SiSe2 [I-42d] by PET-OMAD-S (machine-learned potential) → isotropic average of the lattice thermal conductivity tensor at room temperature 3.270 W m⁻¹ K⁻¹, phonon thermal conductivity perpendicular to the c-axis at room temperature 2.957 W m⁻¹ K⁻¹, c-axis κ_lat at room temperature 3.896 W m⁻¹ K⁻¹, mean κ_lat of the monoisotopic crystal at room temperature 3.378 W m⁻¹ K⁻¹
marcasite-type ruthenium diarsenide, -1.5% biaxial strain parallel to (100) by PET-OMat-S (machine-learned potential) → isotropic average of the lattice thermal conductivity tensor at room temperature 30.16 W m⁻¹ K⁻¹, mean κ_lat of the monoisotopic crystal at room temperature 32.00 W m⁻¹ K⁻¹ [lab value: unstrained RuAs2 (Pnnm): thermal conductivity 16 W/(m K) (polycrystal, 295 K, laser flash)]
B1 Ga1 P1 Sb1 [P3m1], +3% biaxial strain parallel to (0001) by PET-OMAD-S (machine-learned potential) → isotropic average of the lattice thermal conductivity tensor at room temperature 47.48 W m⁻¹ K⁻¹, phonon thermal conductivity perpendicular to the c-axis at room temperature 51.62 W m⁻¹ K⁻¹, c-axis κ_lat at room temperature 39.19 W m⁻¹ K⁻¹, mean κ_lat of the monoisotopic crystal at room temperature 50.18 W m⁻¹ K⁻¹
fluorite-type strontium fluoride by PET-OMat-S (machine-learned potential) → isotropic average of the lattice thermal conductivity tensor at room temperature 6.285 W m⁻¹ K⁻¹, mean κ_lat of the monoisotopic crystal at room temperature 6.292 W m⁻¹ K⁻¹ [lab value: thermal conductivity 10 W/(m K)]
B3 zinc oxide, at 4 GPa by PET-MAD-S 1.6+D3(BJ) (machine-learned potential) → isotropic average of the lattice thermal conductivity tensor at room temperature 61.64 W m⁻¹ K⁻¹, mean κ_lat of the monoisotopic crystal at room temperature 70.94 W m⁻¹ K⁻¹ [lab value: ZnO (P63mc) at ambient pressure: thermal conductivity 0.6 W/(cm K)]
B1 Ga1 P2 [P-4m2], at 3 GPa by PET-OMat-S (machine-learned potential) → isotropic average of the lattice thermal conductivity tensor at room temperature 78.22 W m⁻¹ K⁻¹, phonon thermal conductivity perpendicular to the c-axis at room temperature 85.88 W m⁻¹ K⁻¹, c-axis κ_lat at room temperature 62.91 W m⁻¹ K⁻¹, mean κ_lat of the monoisotopic crystal at room temperature 86.03 W m⁻¹ K⁻¹
wurtzite aluminum nitride, at 1.5 GPa by PET-OMAD-S (machine-learned potential) → isotropic average of the lattice thermal conductivity tensor at room temperature 312.9 W m⁻¹ K⁻¹, phonon thermal conductivity perpendicular to the c-axis at room temperature 325.9 W m⁻¹ K⁻¹, c-axis κ_lat at room temperature 286.8 W m⁻¹ K⁻¹, mean κ_lat of the monoisotopic crystal at room temperature 313.3 W m⁻¹ K⁻¹ [lab value: AlN (P63mc) at ambient pressure: thermal conductivity 180 W/(m K) (substrate ceramic), thermal conductivity 170 W/(m K) (packaging material), thermal conductivity 180 W/(m K) (ceramic, sintered)]
T2-MgAl2C2, at 4 GPa by PET-OMat-S (machine-learned potential) → isotropic average of the lattice thermal conductivity tensor at room temperature 20.84 W m⁻¹ K⁻¹, phonon thermal conductivity perpendicular to the c-axis at room temperature 22.50 W m⁻¹ K⁻¹, c-axis κ_lat at room temperature 17.50 W m⁻¹ K⁻¹, mean κ_lat of the monoisotopic crystal at room temperature 21.55 W m⁻¹ K⁻¹
zinc blende beryllium selenide, [111] axis strained uniaxially by +0.75% by PET-OMAD-S+D3(BJ) (machine-learned potential) → isotropic average of the lattice thermal conductivity tensor at room temperature 118.8 W m⁻¹ K⁻¹, phonon thermal conductivity perpendicular to the c-axis at room temperature 118.3 W m⁻¹ K⁻¹, c-axis κ_lat at room temperature 119.6 W m⁻¹ K⁻¹, mean κ_lat of the monoisotopic crystal at room temperature 258.1 W m⁻¹ K⁻¹
strontium zinc nitride Sr2ZnN2 [I4/mmm], at 5 GPa by PET-OMat-S (machine-learned potential) → isotropic average of the lattice thermal conductivity tensor at room temperature 7.925 W m⁻¹ K⁻¹, phonon thermal conductivity perpendicular to the c-axis at room temperature 7.247 W m⁻¹ K⁻¹, c-axis κ_lat at room temperature 9.283 W m⁻¹ K⁻¹, mean κ_lat of the monoisotopic crystal at room temperature 8.192 W m⁻¹ K⁻¹
2H-silicon carbide [P63mc] by PET-MAD-S 1.6 (machine-learned potential) → isotropic average of the lattice thermal conductivity tensor at room temperature 465.1 W m⁻¹ K⁻¹, phonon thermal conductivity perpendicular to the c-axis at room temperature 491.2 W m⁻¹ K⁻¹, c-axis κ_lat at room temperature 413.0 W m⁻¹ K⁻¹, mean κ_lat of the monoisotopic crystal at room temperature 510.6 W m⁻¹ K⁻¹ [lab value: SiC (4H, P63mc): thermal conductivity 345 W/(m K) (single crystal, along c, 300 K, semi-insulating); SiC (hexagonal α, P63mc): thermal conductivity 490 W/(m K) (single crystal, in the basal plane, 298 K); SiC (α, P63mc): thermal conductivity 490 W/(m K) (300 K)]
Ge1 Si3 [P-4m2] by PET-MAD-S 1.6 (machine-learned potential) → isotropic average of the lattice thermal conductivity tensor at room temperature 84.28 W m⁻¹ K⁻¹, phonon thermal conductivity perpendicular to the c-axis at room temperature 90.59 W m⁻¹ K⁻¹, c-axis κ_lat at room temperature 71.67 W m⁻¹ K⁻¹, mean κ_lat of the monoisotopic crystal at room temperature 94.15 W m⁻¹ K⁻¹ [lab value: Si0.75Ge0.25 (alloy, amorphous): thermal conductivity 0.76 W/(m K) (film, differential 3-omega), thermal conductivity 0.76 W/(m K) (298 K, sputtered film, out-of-plane), thermal conductivity 0.76 W/(m K) (298 K, cross-plane, sputtered film)]
layered lithium cobalt oxide [R-3m], -2% biaxial strain parallel to (10-10) by PET-OMAD-S+D3(BJ) (machine-learned potential) → isotropic average of the lattice thermal conductivity tensor at room temperature 38.94 W m⁻¹ K⁻¹, phonon thermal conductivity perpendicular to the c-axis at room temperature 52.62 W m⁻¹ K⁻¹, c-axis κ_lat at room temperature 11.59 W m⁻¹ K⁻¹, mean κ_lat of the monoisotopic crystal at room temperature 39.92 W m⁻¹ K⁻¹ [lab value: unstrained LiCoO2 (R-3m): thermal conductivity 4 W/(m K) (polycrystal, 280 K, steady-state)]
calcite (calcium carbonate) by PET-OMAD-S (machine-learned potential) → isotropic average of the lattice thermal conductivity tensor at room temperature 3.058 W m⁻¹ K⁻¹, phonon thermal conductivity perpendicular to the c-axis at room temperature 2.967 W m⁻¹ K⁻¹, c-axis κ_lat at room temperature 3.240 W m⁻¹ K⁻¹, mean κ_lat of the monoisotopic crystal at room temperature 3.072 W m⁻¹ K⁻¹ [lab value: thermal conductivity 3.6 W/(m K) (calcite, 298 K, average of literature measurements, mostly 20-35 C), thermal conductivity 4.6 W/(m K) (calcite, single crystal, in the basal plane, 273 K), thermal conductivity 5.4 W/(m K) (calcite, along c, 300 K)]
calcium magnesium arsenide CaMg2As2 [P-3m1] by PET-OMAD-S (machine-learned potential) → isotropic average of the lattice thermal conductivity tensor at room temperature 5.284 W m⁻¹ K⁻¹, phonon thermal conductivity perpendicular to the c-axis at room temperature 5.547 W m⁻¹ K⁻¹, c-axis κ_lat at room temperature 4.758 W m⁻¹ K⁻¹, mean κ_lat of the monoisotopic crystal at room temperature 5.335 W m⁻¹ K⁻¹
C [Fd-3m] by GGA-PBEsol → isotropic average of the lattice thermal conductivity tensor at room temperature 2361 W m⁻¹ K⁻¹, mean κ_lat of the monoisotopic crystal at room temperature 3267 W m⁻¹ K⁻¹ [lab value: thermal conductivity 2000 W/(m K) (diamond, type I)]
dolomite-type SrB2SnO6 [R-3] by PET-OMAD-S (machine-learned potential) → isotropic average of the lattice thermal conductivity tensor at room temperature 6.252 W m⁻¹ K⁻¹, phonon thermal conductivity perpendicular to the c-axis at room temperature 6.909 W m⁻¹ K⁻¹, c-axis κ_lat at room temperature 4.939 W m⁻¹ K⁻¹, mean κ_lat of the monoisotopic crystal at room temperature 6.326 W m⁻¹ K⁻¹
cubic boron phosphide, at 6 GPa by PET-MAD-S 1.6 (machine-learned potential) → isotropic average of the lattice thermal conductivity tensor at room temperature 536.1 W m⁻¹ K⁻¹, mean κ_lat of the monoisotopic crystal at room temperature 596.2 W m⁻¹ K⁻¹ [lab value: BP (F-43m) at ambient pressure: thermal conductivity 350 W/(m K) (300 K)]
As1 Ba2 Cl1 [R-3m] by PET-OMAD-S (machine-learned potential) (remark: doubtful) → isotropic average of the lattice thermal conductivity tensor at room temperature 1.337 W m⁻¹ K⁻¹, phonon thermal conductivity perpendicular to the c-axis at room temperature 1.634 W m⁻¹ K⁻¹, c-axis κ_lat at room temperature 0.744 W m⁻¹ K⁻¹, mean κ_lat of the monoisotopic crystal at room temperature 1.340 W m⁻¹ K⁻¹
gallium aluminum nitride GaAlN2 [R3m], at 3 GPa by PET-MAD-S 1.6 (machine-learned potential) → isotropic average of the lattice thermal conductivity tensor at room temperature 165.3 W m⁻¹ K⁻¹, phonon thermal conductivity perpendicular to the c-axis at room temperature 183.2 W m⁻¹ K⁻¹, c-axis κ_lat at room temperature 129.5 W m⁻¹ K⁻¹, mean κ_lat of the monoisotopic crystal at room temperature 180.7 W m⁻¹ K⁻¹
indium aluminum nitride InAl2N3 [I-4m2], -4.5% biaxial strain parallel to (001) by PET-OMat-S (machine-learned potential) → isotropic average of the lattice thermal conductivity tensor at room temperature 97.42 W m⁻¹ K⁻¹, phonon thermal conductivity perpendicular to the c-axis at room temperature 122.2 W m⁻¹ K⁻¹, mean κ_lat of the monoisotopic crystal at room temperature 98.01 W m⁻¹ K⁻¹
magnesium zinc aluminum oxide MgZnAl4O8 [F-43m] by PET-OMAD-S (machine-learned potential) → isotropic average of the lattice thermal conductivity tensor at room temperature 22.83 W m⁻¹ K⁻¹, mean κ_lat of the monoisotopic crystal at room temperature 23.57 W m⁻¹ K⁻¹
rock-salt SrS [Fm-3m], +2.4% uniaxial strain along [111] by PET-MAD-S 1.6+D3(BJ) (machine-learned potential) → isotropic average of the lattice thermal conductivity tensor at room temperature 12.61 W m⁻¹ K⁻¹, phonon thermal conductivity perpendicular to the c-axis at room temperature 12.62 W m⁻¹ K⁻¹, c-axis κ_lat at room temperature 12.61 W m⁻¹ K⁻¹, mean κ_lat of the monoisotopic crystal at room temperature 12.71 W m⁻¹ K⁻¹
cubic BAs [F-43m], -1.5% biaxial strain in the (001) plane by GGA-PBEsol → isotropic average of the lattice thermal conductivity tensor at room temperature 1213 W m⁻¹ K⁻¹, phonon thermal conductivity perpendicular to the c-axis at room temperature 1201 W m⁻¹ K⁻¹, c-axis κ_lat at room temperature 1237 W m⁻¹ K⁻¹, mean κ_lat of the monoisotopic crystal at room temperature 1384 W m⁻¹ K⁻¹ [lab value: unstrained BAs (F-43m): thermal conductivity 1200 W/(m K) (300 K), thermal conductivity 2400 W/(m K) (295 K, nanosecond TDTR with no transducer), thermal conductivity 1160 W/(m K) (295 K, time-domain thermoreflectance)]
Se1 Te1 Zn2 [P-4m2], [001] axis strained uniaxially by +3% by PET-MAD-S 1.6 (machine-learned potential) → isotropic average of the lattice thermal conductivity tensor at room temperature 14.41 W m⁻¹ K⁻¹, phonon thermal conductivity perpendicular to the c-axis at room temperature 14.42 W m⁻¹ K⁻¹, c-axis κ_lat at room temperature 14.38 W m⁻¹ K⁻¹, mean κ_lat of the monoisotopic crystal at room temperature 15.09 W m⁻¹ K⁻¹
wurtzite cadmium telluride [P63mc] by PET-OMat-S (machine-learned potential) → isotropic average of the lattice thermal conductivity tensor at room temperature 4.549 W m⁻¹ K⁻¹, phonon thermal conductivity perpendicular to the c-axis at room temperature 4.358 W m⁻¹ K⁻¹, c-axis κ_lat at room temperature 4.931 W m⁻¹ K⁻¹, mean κ_lat of the monoisotopic crystal at room temperature 4.616 W m⁻¹ K⁻¹ [lab value: CdTe (F-43m): thermal conductivity 7.5 W/(m K) (300 K), thermal conductivity 8 W/(m K) (295 K)]
cubic gallium arsenide by GGA-PBEsol → isotropic average of the lattice thermal conductivity tensor at room temperature 36.28 W m⁻¹ K⁻¹, mean κ_lat of the monoisotopic crystal at room temperature 37.02 W m⁻¹ K⁻¹ [lab value: thermal conductivity 0.46 W/(cm K) (high resistivity)]
zinc blende boron nitride, [110] axis strained uniaxially by +2.4% by PET-OMat-S (machine-learned potential) → isotropic average of the lattice thermal conductivity tensor at room temperature 678.9 W m⁻¹ K⁻¹, mean κ_lat of the monoisotopic crystal at room temperature 1404 W m⁻¹ K⁻¹ [lab value: unstrained BN (zinc blende, F-43m): thermal conductivity 740 W/(m K) (300 K, highest experimentally achieved)]
cubic double perovskite barium zinc tungstate by PET-OMAD-S (machine-learned potential) → isotropic average of the lattice thermal conductivity tensor at room temperature 3.781 W m⁻¹ K⁻¹, mean κ_lat of the monoisotopic crystal at room temperature 3.803 W m⁻¹ K⁻¹
Mg2SiO4 [Fd-3m] by PET-OMAD-S (machine-learned potential) → isotropic average of the lattice thermal conductivity tensor at room temperature 30.39 W m⁻¹ K⁻¹, mean κ_lat of the monoisotopic crystal at room temperature 31.22 W m⁻¹ K⁻¹ [lab value: Mg2SiO4 (forsterite, Pnma): thermal conductivity 5.12 W/(m K)]
β-silicon nitride, initial structure: P63/m by PET-OMat-S (machine-learned potential) → isotropic average of the lattice thermal conductivity tensor at room temperature 153.2 W m⁻¹ K⁻¹, phonon thermal conductivity perpendicular to the c-axis at room temperature 107.0 W m⁻¹ K⁻¹, c-axis κ_lat at room temperature 245.4 W m⁻¹ K⁻¹, mean κ_lat of the monoisotopic crystal at room temperature 160.0 W m⁻¹ K⁻¹ [lab value: thermal conductivity 20 W/(m K) (ceramic, 300 to 1260 K, hot-pressed, mean over range), thermal conductivity 69 W/(m K) (in the basal plane, 300 K), thermal conductivity 180 W/(m K) (β, along c, individual grain in sintered ceramic, thermoreflectance microscopy)]
zinc-blende AlP [F-43m] by GGA-PBEsol → isotropic average of the lattice thermal conductivity tensor at room temperature 84.80 W m⁻¹ K⁻¹, mean κ_lat of the monoisotopic crystal at room temperature 84.80 W m⁻¹ K⁻¹ [lab value: thermal conductivity 90 W/(m K) (zincblende, 298 K)]